calcium-ferrite-type CaGa2O4 [Pnma, No. 62]
functional: r2SCAN
cell volume per atom: 10 A^3/atom
experiment: CaGa2O4 (P21/c): volume = 13.29 Å³/atom (diffraction)

cadmium tantalum oxide CdTa2O6 [Pnma, No. 62]
functional: r2SCAN
cell volume per atom: 12 A^3/atom

calcium rhodium hydride CaRhH3 [Pm-3m, No. 221]
functional: PBEsol
cell volume per atom: 9 A^3/atom

H1 O1 Tm1 [F-43m, No. 216]
functional: r2SCAN
cell volume per atom: 11 A^3/atom

In4Bi3 intermetallic [I-43d, No. 220]
functional: r2SCAN
cell volume per atom: 30 A^3/atom

InCrTe2 [P-3m1]
functional: r2SCAN
cell volume per atom: 28 A^3/atom

Ag1 K1 O12 Te2 V2 [Cm, No. 8]
functional: r2SCAN+U
cell volume per atom: 15 A^3/atom

thulium silver telluride TmAgTe2 [P-421m, No. 113]
functional: r2SCAN
cell volume per atom: 29 A^3/atom